DFT (LDA) run on LaHBrI (R3m) (remark: without LO-TO splitting) finished: highest-frequency Γ mode without LO–TO splitting = 1010 cm⁻¹
PET-OMat-S (machine-learned potential) run on TaSi2C3 (P3m1, trigonal) (remark: without LO-TO splitting) finished: highest-frequency Γ mode without LO–TO splitting = 790 cm⁻¹
hybrid DFT (HSE06) run on Ag2CdSiSe3Te (Cm, monoclinic), +3% biaxial strain in the (100) plane, other dimensions held (remark: without LO-TO splitting) finished: highest-frequency Γ mode without LO–TO splitting = 387 cm⁻¹
optB88-vdW run on Hf2BiN (P63/mmc) (remark: without LO-TO splitting) finished: highest-frequency Γ mode without LO–TO splitting = 451 cm⁻¹
DFT (r2SCAN) run on Y2AgF8 (C2/m, monoclinic) (remark: without LO-TO splitting) finished: highest-frequency Γ mode without LO–TO splitting = 491 cm⁻¹
DFT (r2SCAN) run on Be5STe4 (Imm2, orthorhombic) (remark: without LO-TO splitting) finished: highest-frequency Γ mode without LO–TO splitting = 544 cm⁻¹
DFT (r2SCAN) run on Sr2Mn2OTe2F2 (I4/mmm, tetragonal), on the lattice of Sr2Mn2OSe2F2 (remark: without LO-TO splitting) finished: highest-frequency Γ mode without LO–TO splitting = 414 cm⁻¹
BEEF-vdW run on Se (Cmme, orthorhombic) (remark: without LO-TO splitting) finished: highest-frequency Γ mode without LO–TO splitting = 374 cm⁻¹; vs measured: Se (P3221): highest zone-centre phonon = 237 cm⁻¹ (Raman-active A1 mode)
MACE-MPA-0 (machine-learned potential) run on CaMgAu2Ga (I-4m2, tetragonal) (remark: without LO-TO splitting) finished: highest-frequency Γ mode without LO–TO splitting = 236 cm⁻¹
DFT (r2SCAN) run on KAsF4 (C2, monoclinic), +1.5% biaxial strain in the (001) plane (remark: without LO-TO splitting) finished: highest-frequency Γ mode without LO–TO splitting = 619 cm⁻¹
PET-OMat-S+D3(BJ) (machine-learned potential) run on C2H3AgClN (P21/m, monoclinic), at 1.5 GPa (remark: without LO-TO splitting) finished: highest-frequency Γ mode without LO–TO splitting = 3058 cm⁻¹
optB88-vdW run on PbAs2Te4 (R-3m), on the lattice of GeAs2Te4 (remark: without LO-TO splitting) finished: highest-frequency Γ mode without LO–TO splitting = 190 cm⁻¹
DFT-PBEsol run on GaAl6P4As3 (R3m, rhombohedral), +2% biaxial strain in the (11-20) plane (remark: without LO-TO splitting) finished: highest-frequency Γ mode without LO–TO splitting = 444 cm⁻¹
DFT-PBEsol run on In5N2P2As (Imm2) (remark: without LO-TO splitting) finished: highest-frequency Γ mode without LO–TO splitting = 473 cm⁻¹
DFT (r2SCAN) run on tetragonal SrMoO4, +1.5% biaxial strain in the (001) plane, other dimensions held (remark: without LO-TO splitting) finished: highest-frequency Γ mode without LO–TO splitting = 894 cm⁻¹; vs measured: unstrained SrMoO4 (I41/a): highest zone-centre phonon = 887 cm⁻¹ (powder, Raman)
DFT (r2SCAN) run on BaMnPF (P4/nmm) (remark: without LO-TO splitting) finished: highest-frequency Γ mode without LO–TO splitting = 295 cm⁻¹
DFT (r2SCAN) run on hcp Au (P63/mmc), +1% uniaxial strain along [11-20], other dimensions held (remark: without LO-TO splitting) finished: highest-frequency Γ mode without LO–TO splitting = 131 cm⁻¹
DFT (r2SCAN) run on BiSe (Fm-3m) (remark: without LO-TO splitting) finished: highest-frequency Γ mode without LO–TO splitting = 98 cm⁻¹; vs measured: BiSe (P-3m1): highest zone-centre phonon = 156 cm⁻¹ (single crystal, Raman at room temperature)
MACE-MPA-0 (machine-learned potential) run on Cd2SiO4 (I4/mmm, tetragonal) (remark: without LO-TO splitting) finished: highest-frequency Γ mode without LO–TO splitting = 729 cm⁻¹
r2SCAN+D3(BJ) run on 3R-NbS2, +1.5% shear strain between [11-20] and [1-100] (remark: without LO-TO splitting) finished: highest-frequency Γ mode without LO–TO splitting = 392 cm⁻¹; vs measured: unstrained NbS2 (3-layer polytype, R3m): highest zone-centre phonon = 450 cm⁻¹ (Raman spectroscopy)
DFT-PBEsol run on MgZr2Cu (P4mm, tetragonal) (remark: without LO-TO splitting) finished: highest-frequency Γ mode without LO–TO splitting = 238 cm⁻¹
rev-vdW-DF2 run on L12 Pt3Sn, +2% biaxial strain in the (001) plane (remark: without LO-TO splitting) finished: highest-frequency Γ mode without LO–TO splitting = 167 cm⁻¹
PET-OMat-S (machine-learned potential) run on YScAu2Ge2 (P3m1), +1.6% biaxial strain in the (0001) plane, other dimensions held (remark: without LO-TO splitting) finished: highest-frequency Γ mode without LO–TO splitting = 212 cm⁻¹
DFT-PBEsol run on CsCl2 (C2/m, monoclinic), on the lattice of CsBr2 (remark: without LO-TO splitting) finished: highest-frequency Γ mode without LO–TO splitting = 358 cm⁻¹